Computed values

[HSE06 hybrid DFT] HfCr5Ga2 (P-4m2, No. 115): average DOS within approximately ±0.2 eV of the Fermi level = 0.449 states/eV per atom
[r²SCAN+D3(BJ)] GdFClI (R3m): G_VRH = 15.35 GPa, modulus of elasticity (Hill average) = 39.47 GPa, single-crystal elastic constant C11 = 102.6 GPa, single-crystal elastic constant C12 = 45.46 GPa, single-crystal elastic constant C13 = 7.93 GPa, single-crystal elastic constant C33 = 25.74 GPa
[r²SCAN+D3(BJ)] SiP (P-3m1, No. 164), +1% biaxial strain in the (0001) plane: volume per atom = 20.6 Å³/atom; vs observed: unstrained SiP (Cmc21): volume 20.64 Å³/atom (293 K, diffraction)
[HISS+SOC] Ba2SrGa2 (P-3m1, No. 164): computed E_gap = 0.00 eV